DFT results

DFT-r2SCAN run on As1 Ga1 In2 Sb2 [Imm2] finished: ΔE_f = -0.26 eV/atom
SevenNet-0 (machine-learned potential) run on sodium copper palladium fluoride Na4CuPdF8 [P-1] finished: ΔE_f = -2.15 eV/atom
DFT-PBE run on NaLaHfZrO6 [Cm] (remark: doubtful: it includes the strain energy of another functional's geometry) finished: ΔE_f = -3.19 eV/atom
PBE+D3 run on tin magnesium oxide SnMgO2 [P4/nmm] (remark: doubtful: it includes the strain energy of another functional's geometry) finished: ΔE_f = -1.59 eV/atom
DFT-r2SCAN run on TiSiO4 [I41md] (remark: doubtful: it includes the strain energy of another functional's geometry) finished: ΔE_f = -2.96 eV/atom
DFT-PBEsol run on vacancy-ordered double perovskite potassium hexachlorotitanate [Fm-3m] finished: ΔE_f = -1.87 eV/atom [measured: formation enthalpy -1747 kJ/mol]
DFT-PBEsol run on Cd1 Ge4 Si1 Sr3 [Cm] finished: ΔE_f = -0.45 eV/atom
DFT-PBEsol run on V2CP MAX phase finished: ΔE_f = -0.81 eV/atom
DFT-PBE run on yttrium nickel borocarbide (YNi2B2C) [I4/mmm] (remark: doubtful: it includes the strain energy of another functional's geometry) finished: ΔE_f = -0.54 eV/atom
DFT-PBEsol run on ordered Li3Sb0.5As0.5 [Amm2] finished: ΔE_f = -0.66 eV/atom
PET-MAD-S 1.6 (machine-learned potential) run on Cu-Zn-Pd compound Cu3ZnPd2 [P-3m1] finished: ΔE_f = -0.18 eV/atom
DFT-PBEsol run on OsGa3 [P42/mnm] finished: ΔE_f = -0.26 eV/atom [measured: formation enthalpy -110 kJ/mol, or -0.284 eV/atom (298 K, direct synthesis calorimetry)]